Volume: theory against experiment

Rb(HF)(H2PO4) (Pna21). Calculations give 12.49 Å³/atom with r2SCAN meta-GGA. Measurements give 12.49 Å³/atom (diffraction).

Ba2InSbTe5 (Pnma). Calculations give 36.96 Å³/atom with r2SCANh, 36.16 Å³/atom with r2SCAN+rVV10 and 37.12 Å³/atom with r2SCAN meta-GGA. Experiment gives 35.34 Å³/atom (153 K, diffraction).

triclinic WO3. Calculations give 13.38 Å³/atom with r2SCAN meta-GGA, 12.79 Å³/atom with r2SCAN+rVV10 and 13.71 Å³/atom with DFT (PBEsol). In the lab it is 13.19 Å³/atom (diffraction).

La4FeSb2Se10 (Pbcm). Calculations give 25.73 Å³/atom with r2SCAN meta-GGA, 25.55 Å³/atom with PBE0 and 25.61 Å³/atom with DFT (PBE). Experiment gives 25.19 Å³/atom (293 K, diffraction).

CsAuTe (Pmma). Calculations give 43 Å³/atom with DFT (PBE), 42.24 Å³/atom with HSE06 hybrid DFT and 41 Å³/atom with r2SCAN meta-GGA. Measurements give 39.55 Å³/atom (diffraction).

β-Ga2Se3. Calculations give 25.39 Å³/atom with PBE0, 25.48 Å³/atom with HSE06 hybrid DFT and 25.22 Å³/atom with r2SCAN meta-GGA. Experiment gives 24.56 Å³/atom (diffraction).

LiScP2O7 (P21). Calculations give 12.54 Å³/atom with r2SCAN meta-GGA. Measurements give 12.46 Å³/atom (diffraction).

K2B4O5(OH)4·H2O (P-1). Calculations give 10.15 Å³/atom with r2SCAN meta-GGA. In the lab it is 10.28 Å³/atom (296 K, diffraction) and 10.28 Å³/atom (diffraction).